First-principles data

| Formula | Space group | System | Functional | Remark | Result | experimental value |
|---|---|---|---|---|---|---|
| SnHg₃F₆ | P1̄ | - | r2SCAN+rVV10 with independent particles and HSE06's gap, where absorption reaches 1 per μm | by direct transitions alone, 0.55 eV above the indirect gap | photon energy at which the absorption coefficient reaches 1 μm⁻¹ 2.82 eV | - |
| AlPd₂Li | Fm3̄m | - | r2SCAN, from the optical spectrum | - | plasma frequency of the conduction electrons 7.37 eV | - |
| Th₃Ba₃Sb₂As₄ | P3̄m1 | - | HSE | - | calculated minimum vertical gap between the valence and conduction bands 0.63 eV | - |
| spinel magnesium indium selenide | - | start: r²SCAN | G0W0 from r2SCAN | - | smallest direct quasiparticle gap from G0W0 on top of r2SCAN 2.08 eV; direct QP gap minus fundamental QP gap (G_0W_0 from r2SCAN) 0.00 eV | - |
| MoLiNaO₄ | Imma | - | r2SCAN, of the electrons alone | - | refr. index 1.734; birefringence magnitude 0.035 | - |
| SmTlS₂ | R3̄m | - | HSE | 4f levels left out | calculated minimum vertical gap between the valence and conduction bands 3.04 eV | - |
| barium metaniobate | P4 | - | HSE | - | calculated minimum vertical gap between the valence and conduction bands 4.09 eV | BaNb2O6 (C2221): band gap = 3.77 eV (powder, diffuse reflectance) |
| ordered GeTe₀.₅Se₀.₅ | Cm | - | r²SCAN | - | electronic contribution to the dielectric constant from r2SCAN 30.98 | - |